First-principles data

thallium gallium sulfide (TlGaS₂), freestanding sheet, -1% biaxial strain in its plane / GGA-PBEsol (remark: doubtful) / electron affinity: 5.23 eV
La6AlSb (space group P4/mmm) / GGA-PBEsol / volume: 29.4 Å³ per atom
InGaSe3 (space group R-3) / PBE+D3(BJ) / energy of formation: -0.45 eV per atom
BaHF (space group F4̄3m) / GGA-PBE / calculated smallest direct gap: 3.875 eV
CdCrSeTe (space group R3m) / GGA-PBEsol / calculated band gap: 0.00 eV
NiPt intermetallic (space group Pm3̄m) / GGA-PBEsol / volume: 12.7 Å³ per atom
titanium tantalum niobium nitride (TiTaNbN₃) (space group Imm2), +1.2% shear strain between [010] and [100] / GGA-PBEsol / mean distance to the nearest neighbour: 2.133 Å / shortest distance from Ti to its first shell of neighbours: 2.085 Å / longest distance from Ti to its first shell of neighbours: 2.164 Å
strontium indium tantalum oxide (Sr₂InTaO₆) (space group P4/mmm) / DFT-LDA / calculated smallest direct gap: 2.221 eV [measured: Sr2InTaO6 (P21/c): band gap 3.84 eV (powder, diffuse reflectance)]
copper aluminum sulfide (Cu₃Al₂S₆) (space group R3) / SevenNet-l3i5 (machine-learned potential) / lowest optical phonon at the zone centre (negative if imaginary): 71.22 cm⁻¹
CsCl-type LiHg (space group Pm3̄m) / GGA-PBEsol / density of states within about 0.2 eV of the Fermi level: 0.297 states/eV per atom / mean Fermi velocity: 11.85 10⁵ m/s
Al₂Pb intermetallic (space group Fm3̄m) / r2SCAN+D3(BJ) (remark: doubtful: it includes the strain energy of another functional's geometry) / energy of formation: 0.55 eV per atom
PF₄Br (space group P4/nmm), on the lattice of PF4I / GGA-PBE / mean electron mass: 0.67 electron masses
yttrium selenide (Y₄Se₃) (space group R3̄m) / r2SCAN meta-GGA / elastic constant C33: 112.2 GPa / elastic constant C44: 47.31 GPa / Poisson's ratio (Hill average): 0.272 / longitudinal speed of sound in a polycrystal: 4.740 km/s / transverse speed of sound in a polycrystal: 2.655 km/s / elastic Debye temperature: 297.3 K
La₄N₂O₃ (space group Pnnm) / MACE-MPA-0+D3(BJ) (machine-learned potential) (remark: without LO-TO splitting) / top optical phonon: 514 cm⁻¹
orthorhombic perovskite MgGeO₃, -3% uniaxial strain along [001] / GGA-PBEsol / volume: 9.1 Å³ per atom [measured: unstrained MgGeO3 (C2/c): volume 10.88 Å³/atom (293 K, diffraction)]
SnSi₂O₆ (space group C222) / GGA-PBEsol / volume: 16.3 Å³ per atom
GeSiAs₂Cl₂ (space group Pmm2) / PBEsol+D3(BJ) (remark: doubtful: it includes the strain energy of another functional's geometry) / energy of formation: -0.02 eV per atom
tantalum tin sulfide (Ta₃SnS₈), freestanding sheet, on the lattice of Ti3SnS8 / r2SCAN meta-GGA / work function: 5.12 eV
ordered Ge₀.₂₅Si₀.₇₅ (space group R3m), -3% biaxial strain in the (0001) plane / GGA-PBEsol (remark: doubtful: the gap is so narrow that the bands may be crossed or inverted) / calculated band gap: 0.05 eV
Mg₂GeSiN₄ (space group Pc) / SevenNet-0 (machine-learned potential) / energy of formation: -0.92 eV per atom
AuNi2 (space group I4/mmm) / EAM (force field) / shear modulus (Hill average): 30.69 GPa / Young's modulus (Hill average): 85.84 GPa / elastic constant C11: 144.3 GPa / elastic constant C12: 139.3 GPa / elastic constant C13: 137.8 GPa / elastic constant C33: 155.1 GPa
strontium molybdenum iron oxide (Sr₄MoFe₃O₁₂) (space group P4/mmm), +1.5% uniaxial strain along [100] / GGA-PBEsol / density of states within about 0.4 eV of the Fermi level: 0.297 states/eV per atom / spin polarisation near the Fermi level: -35.86 % / largest spin moment on one atom: 3.185 μB / uniaxial stress, positive in tension: 3.264 GPa
yttrium zinc cobalt oxide (YZn₃CoO₆) (space group R3m) / PBE+U / net moment: 0.00 μB per atom
PbSn intermetallic (space group P2/c) / GGA-PBEsol / density of states within about 0.2 eV of the Fermi level: 0.580 states/eV per atom / mean Fermi velocity: 9.525 10⁵ m/s
WMoTeSe₃ (space group P1), +2% uniaxial strain along [001], other dimensions held / GLLB-SC / mean electron mass: 0.85 electron masses
WMoS₂Se₂ (space group P6̄m2), -1% biaxial strain in the (0001) plane / PBE+D3(BJ) / strain normal to the (0001) plane: 0.367 %
ZrTa2WC4 (space group Cmmm), +1% biaxial strain in the (010) plane / GGA-PBE / longest distance from C to its first shell of neighbours: 2.320 Å / strain normal to the (010) plane: -0.307 %
WSbI (space group P-6m2) / GGA-PBEsol (remark: doubtful: it includes the strain energy of another functional's geometry) / energy of formation: 0.39 eV per atom
barium calcium tungsten oxide (Ba₂CaWO₆) (space group I4/m) / PET-OMAD-S (machine-learned potential) / bulk modulus: 117 GPa
InTe (space group Fm-3m) / GGA-PBE (remark: doubtful) / mean Fermi velocity: 9.168 10⁵ m/s
CuIn5S8 (space group F-43m) / GGA-PBEsol / volume: 21.7 Å³ per atom
Cu₂SbBr (space group P3m1) / rSCAN / calculated band gap: 0.00 eV